First-principles data

formula, symmetry, system, functional, remark, result, expt.
B2 ZnTi, -, -, r2SCAN meta-GGA, -, shear modulus (VRH average) 55.00 GPa; Hill-averaged Young's modulus 144.0 GPa; elastic constant C11 151.0 GPa; elastic constant C12 112.9 GPa; elastic constant C44 107.9 GPa; VRH Poisson's ratio 0.309, -
SnWO5, I4mm, -, SCAN, -, electron band mass 1.37 m_e, -
Sr2ZrHfO6, Amm2, at 4 GPa, DFT (PBE), doubtful, hole conductivity effective mass (directional harmonic mean) 1.290 m_e, -
tetragonal GeCdS2, P4/mmm, -, DFT-LDA, -, volume per atom 19.0 Å³ per atom, -
orthorhombic aluminum antimonide, Cmcm, -, revTPSS, -, formation energy from the elements 0.01 eV per atom, AlSb (F-43m): formation enthalpy -0.261 eV per atom
orthorhombic SnSiO4, Imm2, under an applied pressure of 7.5 GPa, PET-MAD-S 1.6 (machine-learned potential), -, volume per atom 16.9 Å³ per atom, -
trigonal selenium, P3_121, -, r²SCAN+D3(BJ), doubtful: it relaxed to a cell whose proportions differ from the given one's by over 8%, electron band mass 0.22 m_e, -
cubic MoSb, Pm-3m, -, DFT (PBE), -, volume per atom 18.3 Å³ per atom, -
rhombohedral TiCu, R-3m, -, EAM (force field), doubtful: it relaxed to a cell whose proportions differ from the given one's by over 8%, shear modulus (VRH average) 29.02 GPa; Hill-averaged Young's modulus 78.65 GPa; elastic constant C11 159.9 GPa; elastic constant C12 71.05 GPa; elastic constant C13 51.79 GPa; elastic constant C33 147.4 GPa, TiCu (amorphous): Young's modulus 98.1 GPa
tetragonal Ba2Zn3As2O2, I4/mmm, in the unit cell of Sr2Zn3As2O2, DFT (PBEsol), -, lowest ω_opt(Γ) (< 0 if imaginary) 59.89 cm⁻¹, -
tetragonal TiVO4, I-4m2, (110)-plane biaxial strain: -2.4%, PET-OMat-S (machine-learned potential), -, volume per atom 11.3 Å³ per atom, -
TiAlN2, P3m1, -, PET-OMat-S (machine-learned potential), -, formation energy from the elements -1.38 eV per atom, -
LiLaTi2O6, I-42m, at 4.5 GPa, HSE06 hybrid DFT, -, calculated smallest direct gap 3.611 eV, -
lead bromide, -, sheet, DFT (PBE), -, a-axis length 4.481 Å; nearest-neighbor distance averaged over all atoms 3.078 Å; thickness between the outermost atoms 3.334 Å, -
tetragonal Mn6AuGaC2, P4/mmm, (100)-plane biaxial strain: +0.5%, r2SCAN meta-GGA, -, electronic density of states at the Fermi level N(EF) 0.448 states/eV per atom; degree of spin polarisation around EF -13.42 %; largest local spin magnetic moment μ_spin 3.042 μB, -
trigonal Ge2Sn, P3m1, -, DFT (PBE), -, density of states N(E) averaged over approximately EF ± 0.2 eV 0.079 states/eV per atom, -